Simulation summary

## spinel NiCr₂O₄ (space group No. 227), (001)-plane biaxial strain: +3%
rigid-ion Morse (force field) results
volume: 11 Å³/atom
measured: unstrained NiCr2O4 (Fd-3m): volume = 10.24 Å³/atom (302 K, diffraction)